ordered In<sub>0.5</sub>Al<sub>0.5</sub>P in Cm, monoclinic
functional: r²SCANh
mean atomic volume: 22.8 Å³ per atom

Cs<sub>6</sub>Te<sub>2</sub>S in P-3m1, trigonal
functional: PBE
formation energy: -1.02 eV atom⁻¹

cubic CsClO<sub>4</sub>
functional: PBE
volumetric mass density: 2.88 g/cm^3
energy relative to competing phases: 23 meV per atom
cohesive energy: 3.09 eV atom⁻¹
measured: CsClO4 (orthorhombic, Pnma): density = 3.327 g/cm³ (277 K)

RbK2Pd2Au5 in Cmmm
functional: r2SCAN
formation energy: -0.24 eV atom⁻¹

La3Pd3ZnP2 in P63/mmc
functional: r2SCAN
formation energy: -1.16 eV atom⁻¹

Na<sub>2</sub>Fe<sub>2</sub>MoO<sub>5</sub> in C2, monoclinic, transition: Curie
functional: PBE+U linear response
paramagnetic Curie temperature θ<sub>p</sub> from linear-response theory: -224 K

KZnP in P6<sub>3</sub>/mmc, hexagonal
functional: r2SCAN
volumetric mass density: 3.10 g/cm^3

LaCrSe<sub>3</sub> in Pnma, orthorhombic
functional: r2SCAN
net magnetization: 0.60 Bohr magnetons per atom

Ba<sub>2</sub>Mn<sub>4</sub>As<sub>2</sub>Se<sub>3</sub> in I-4m2, tetragonal
functional: r²SCAN+rVV10
largest atomic magnetic moment: 4.25 μB
magnetization: 0.00 T
energy gain of the FM state over the most stable alternative spin configuration: -283 meV per magnetic atom

NaSr<sub>2</sub>ReO<sub>6</sub> in P2<sub>1</sub>/c, monoclinic
functional: r2SCAN
calculated bandgap: 2.61 eV

Cs<sub>8</sub>Mn<sub>2</sub>S<sub>9</sub> in P1, triclinic, transition: Curie
functional: r²SCAN linear response
paramagnetic Curie temperature θ<sub>p</sub> from linear-response theory: -610 K
width of the magnon spectrum calculated by linear response: 61 meV

LaHf<sub>4</sub>Zn<sub>8</sub> in P6/mmm, hexagonal, element: La
functional: a learned potential, harmonic, on a structure that the potential relaxed and DFT didn't
wavenumber of the lowest-lying q = 0 optical phonon computed with an ML potential (negative for an unstable mode): 36 cm⁻¹
MLIP highest zone-center phonon frequency without the non-analytical correction: 232 cm⁻¹
lowest phonon frequency at cell-doubling wavevectors from a machine-learning potential (negative if imaginary): 19 cm⁻¹
wavenumber of the largest imaginary mode from a machine-learned force field (written as negative, 0 if absent): 0 cm⁻¹
maximum phonon frequency (machine-learning potential): 232 cm⁻¹
average phonon frequency from a machine-learning interatomic potential: 123 cm⁻¹

Ca2Cl3 in P63mc
functional: DD-r²SCANH
calculated bandgap: 2.42 eV

Li<sub>2</sub>Ba<sub>2</sub>OTe<sub>2</sub> in I4/mmm, tetragonal
functional: r²SCAN+rVV10
calculated smallest direct band-gap energy E<sub>g</sub>,dir: 1.85 eV

SrHgSiTe<sub>4</sub> in I222, orthorhombic
functional: HSE06
calculated smallest direct band-gap energy E<sub>g</sub>,dir: 0.87 eV

BaLaMn<sub>2</sub>O<sub>6</sub> in R-3, rhombohedral
functional: PBE+U
net magnetization: 0.40 Bohr magnetons per atom
measured: BaLaMn2O6 (A-site ordered perovskite, tetragonal, P4/mmm): saturation moment per atom = 0.6 μB (in 5 T field, magnetization)

LiLaIrO<sub>5</sub> in P-1, triclinic
functional: a learned potential, which relaxed it where DFT didn't
equilibrium volume predicted by a machine-learned interatomic potential: 11.16 Å³ per atom
energy of formation from structural optimisation using only a machine-learning force field: -1.890 eV atom⁻¹
energy above the hull after geometry optimization with a machine-learning force field alone: 133 meV per atom

hexagonal delafossite AgFeO<sub>2</sub>
functional: r2SCAN
largest atomic magnetic moment: 3.88 μB
magnetization: 0.00 T
energy gain of the FM state over the most stable alternative spin configuration: -41 meV per magnetic atom

vacancy-ordered double perovskite Rb<sub>2</sub>SnBr<sub>6</sub>
functional: HSE06
calculated smallest direct band-gap energy E<sub>g</sub>,dir: 2.23 eV

Th<sub>3</sub>MgRh<sub>2</sub>Pb<sub>3</sub> in P6<sub>3</sub>mc, hexagonal
functional: r2SCAN
volumetric mass density: 10.71 g/cm^3
energy relative to competing phases: 33 meV per atom
cohesive energy: 4.92 eV atom⁻¹
density of states at the Fermi energy: 0.06 per eV per atom

NaTaO<sub>2</sub> in P6<sub>3</sub>/mmc, hexagonal
functional: r2SCAN
net magnetization: 0.00 Bohr magnetons per atom

Ba<sub>3</sub>Cd<sub>2</sub>Sb<sub>2</sub>Te<sub>2</sub> in P-3m1, trigonal
functional: HSE06
calculated smallest direct band-gap energy E<sub>g</sub>,dir: 0.77 eV

CeOCl in P4/nmm
functional: r²SCAN+U
remark: the magnetic order is undecided
largest atomic magnetic moment: 0.94 μB
magnetization: 0.20 T
energy gain of the FM state over the most stable alternative spin configuration: 0.0 meV per magnetic atom

barium monoferrite (BaFe<sub>2</sub>S<sub>4</sub>)
functional: r2SCAN
largest atomic magnetic moment: 3.16 μB
magnetization: 0.00 T

CaNb<sub>2</sub>O<sub>4</sub> in Pmc2<sub>1</sub>, orthorhombic
functional: r2SCAN
mean atomic volume: 12.6 Å³ per atom
measured: CaNb2O4 (Pbcm): volume = 12.55 Å³/atom (diffraction)

monoclinic LiMnO2 in C2/m
functional: HSE06
E<sub>g</sub>^HSE06: 3.48 eV

K2NiF4-type K<sub>2</sub>ZnF<sub>4</sub>
functional: r²SCAN0
calculated bandgap: 8.03 eV

half-Heusler MnNiSb in F-43m, transition: Curie
functional: r²SCAN linear response, Monte Carlo
T<sub>C</sub> from linear-response J<sub>ij</sub>: 930 K
measured: Curie temperature = 720 K

K<sub>2</sub>COS<sub>2</sub>·2H<sub>2</sub>O in C2, monoclinic
functional: HSE06
calculated smallest direct band-gap energy E<sub>g</sub>,dir: 4.00 eV

Nb<sub>2</sub>FeB<sub>2</sub> in P4/mbm, tetragonal
functional: PBE
volumetric mass density: 7.66 g/cm^3
energy relative to competing phases: 24 meV per atom
cohesive energy: 6.92 eV atom⁻¹
density of states at the Fermi energy: 0.43 per eV per atom

Ta<sub>3</sub>AsSe<sub>5</sub> in Cm, monoclinic
functional: optB86b-vdW
mean atomic volume: 21.7 Å³ per atom

Pd$_4$CeSb$_{12}$ in Im$\bar{3}$
functional: r2SCAN
calculated bandgap: 0.00 eV